cadmium gallium fluoride CdGaF₆ (R3̄, #148); HSE12s; computed VBM–CBM gap: 0.0 eV
VW3CN3 (Pmm2); r2SCAN+SOC; computed VBM–CBM gap: 0.0 eV
CdB₂GeO₆ (R3̄, #148), on the lattice of MgB2GeO6; B1WC; computed VBM–CBM gap: 6.1 eV
SrCa2In2As4 (C2/m); HSE06; computed VBM–CBM gap: 1.0 eV
lanthanum tantalum oxide LaTaO₄ (P2/c, #13); SOGGA; computed VBM–CBM gap: 3.9 eV
MgHgZn3Se5 (R3m); r2SCAN+D3(BJ); computed VBM–CBM gap: 0.8 eV
Hf-Au-Cu-In compound HfAuCuIn (F4̄3m, #216); HSE06; computed VBM–CBM gap: 0.0 eV
Mg2TiSn (P4/mmm); HSE06; computed VBM–CBM gap: 0.0 eV
Ca-Ti-Ir-In compound CaTiIrIn (F4̄3m, #216); HSE06; computed VBM–CBM gap: 1.2 eV
W-Ni compound WNi₄ (I4/mmm, #139); LDA; computed VBM–CBM gap: 0.0 eV
tantalum tungsten vanadium sulfide TaWV₂S₈ (Pmm2, #25), +1.6% biaxial strain in the (010) plane; r2SCAN+D3(BJ); computed VBM–CBM gap: 0.0 eV
nickel telluride Ni₂Te (P6₃/mmc, #194); AM05; computed VBM–CBM gap: 0.0 eV
BaMg₂As₂O₈ (R3̄, #148); r2SCAN+D4; computed VBM–CBM gap: 4.6 eV
GaAl3N4 (C2/m), -3% biaxial strain in the (001) plane, other dimensions held; HSE12; computed VBM–CBM gap: 5.4 eV [measured: Al0.75Ga0.25N (alloy, wurtzite, P63mc): band gap = 5.25 eV (film, 300 K, deep-UV photoluminescence)]
Ru-Ir compound RuIr₃ (Pmmm, #47); HSE06; computed VBM–CBM gap: 0.0 eV
mercury zinc sulfide Hg₂Zn₃S₅ (R3m, #160); HSE06; computed VBM–CBM gap: 1.6 eV